In experiments on FeAsO4 (P21/c), the formation enthalpy is -899 kJ/mol (298.15 K, calorimetry). According to r²SCAN+U, FeAsO$_4$ (ferric arsenate) (Pbcn) has a formation energy per atom of -1.5 eV atom⁻¹.
In the lab, Sr2WO5 (Pna21) shows a band gap of 4.0 eV (powder, UV-vis diffuse reflectance). At the r²SCAN+U level, Sr2WO5 (P212121) shows a calculated energy band gap of 3.6 eV.
According to PBEsol, with the gap widened to HSE06's, ZrPtGe (F-43m) (carriers: holes) has a high-frequency dielectric constant with the band gap corrected to the HSE06 value of 16.1 and a static permittivity ε$_s$ (HSE06-corrected band gap) of 19.8.
At the r2SCAN meta-GGA level, Zr$_3$W$_2$N$_8$ (Cmce) shows a formation energy per atom of -1.1 eV atom⁻¹.
According to r2SCAN meta-GGA, the (110) face of NiGe$_2$ (nickel digermanide) (Fm-3m) (nonmagnetic calculation) has a γ$_{surf}$ of 0.9 J/m^2.
At the r²SCAN+rVV10 level, AgRhSe$_2$ (R3m) shows a formation energy per atom of -0.3 eV atom⁻¹.
At the r2SCAN meta-GGA level, LiHf3N4 (I4/mmm) shows a crystallographic density D$_x$ of 11.21 g/cc, a ΔE vs. competing phases of 15 meV/atom and a density of states at the Fermi energy of 0.13 per eV per atom.
At the r2SCAN meta-GGA level, AgNiCoO$_4$ (P2/m) shows a crystallographic density D$_x$ of 5.85 g/cc, a ΔE vs. competing phases of -7 meV/atom and a cohesion energy of 4.33 eV atom⁻¹.
According to Boltzmann equation in r²SCAN+U+rVV10, with Hg's mass set to 65.4, Hg$_2$WO$_4$ (mercurous tungstate) (C2/c) (temperature: 300, mass of: Hg, mass: 65.4) has an off-diagonal fraction of the phonon thermal conductivity at 300 K in an r2SCAN+U BTE calculation with the mass of one atomic species changed of 8.47 %, a proportion of heat-carrying phonon scattering caused by 4-phonon interactions at 300 K (Peierls-Boltzmann equation, r2SCAN with a Hubbard U correction, one element assigned a different mass) of 15.0 %, a mean free path Λ$_{50}$ at which the normalised cumulative κ$_{lat}$ reaches 0.5 (r²SCAN+U BTE, one element's mass modified, T = 300 K) of 26.0 nm, a κ$_{lat}$(300 K) along the a axis from the BTE with r2SCAN+U force constants and mass substitution on one element of 2.92 W m⁻¹ K⁻¹, a lattice thermal conductivity along the b axis at 300 K (BTE, r2SCAN+U) with the atomic mass of one element modified of 1.34 W m⁻¹ K⁻¹ and a phonon thermal conductivity in the c direction at 300 K from the BTE with r2SCAN+U force constants and an artificial mass for one element of 3.72 W m⁻¹ K⁻¹.
According to r2SCAN meta-GGA, Hf$_2$Ni$_2$Sn (P4$_2$/mnm) has a mean interband contribution to Im ε between 800 and 2500 nm of 40.1, an average C$_{abs}$/V of a small sphere in water (λ = 700–1350 nm) of 3.8 μm² per μm³ and an average C$_{abs}$/V of a small sphere in water (λ = 400–700 nm) of 12.5 μm² per μm³.
According to Meep, on r²SCAN with the gap of HSE06, Pd12O6BrCl11 (P21) has a wire-grid extinction ratio (ER) at λ = 193 nm of 46.7 dB and a transmittance of the wire-grid polariser at a wavelength of 193 nm of 28 %.
At the r2SCAN meta-GGA level, the (11-20) surface of Cd2SeS (R3m) shows a γ$_{surf}$ of 0.4 J/m^2.